Cd6ZnTe7 (R3m)
functional: DFT-HSE06
theoretical largest eigenvalue gap in the neighborhood of the Fermi level: 1.618 eV
theoretical HOMO-LUMO gap: 1.618 eV

MgScS$_{2}$(11-20) surface (R-3m), d$_{slab}$ = 10.8 Å
functional: DFT-r2SCAN
surface energy per unit area: 1.09 J m⁻²

HfAgCuIn (F-43m)
functional: r2SCAN+SOC
remark: doubtful: it includes the strain energy of another functional's geometry
formation enthalpy: -0.09 eV atom⁻¹

NaCd2InS4 (Cm)
functional: MS0
formation enthalpy: -0.78 eV atom⁻¹

Ca3Sn (P63/m), (10-10) surface, 12.4 Å film
functional: r2SCAN+D3(BJ)
surface energy per unit area: 0.83 J m⁻²

Ta$_{8}$Ru (I4/mmm)
functional: DFT-HSE06
remark: doubtful: it includes the strain energy of another functional's geometry
formation enthalpy: -0.19 eV atom⁻¹

PtAg$_{8}$ (I4/mmm)
functional: DFT-PBEsol
electronic DOS in a window of about ±0.2 eV centered on the Fermi energy: 0.254 states/eV per atom

Sn$_{3}$Se$_{4}$(1 1 0) surface (C2/m), d$_{slab}$ = 3.8 Å
functional: DFT-HSE06
theoretical minimum vertical band gap: 1.192 eV

Ru$_{3}$Pt$_{4}$NiAl$_{4}$ (Cm), Cu$_\text{Pt}$ (next to 3 Al and 5 Ru), on 1 of 12 sublattice sites
functional: HSEsol
electronic DOS in a window of about ±0.4 eV centered on the Fermi energy: 0.470 states/eV per atom

Rb2InBr5 (P4/mmm)
functional: DFT-r2SCAN
C$_{44}$: 0.35 GPa
Poisson's ratio (Voigt–Reuss–Hill average): 0.378

FrLuS$_{2}$, (11-20)-oriented film, with a thickness of about 8 Å, orientation given in the ordered crystal's own axes
functional: DFT-HSE06
E$_{vac}$ − E$_{CBM}$: 1.57 eV

GdSF (P4/nmm), Bi$_\text{S}$, on 1 of 8 sublattice sites
functional: PBE0
remark: doubtful: the run may have ended in a false, metastable or unconverged electronic or spin state
theoretical largest eigenvalue gap in the neighborhood of the Fermi level: 0.928 eV
theoretical HOMO-LUMO gap: 0.000 eV
net magnetic moment of the simulation cell (spin only): 56 Bohr magnetons
measured: undoped GdSF (P4/nmm): band gap 2.53 eV (optical absorption edge)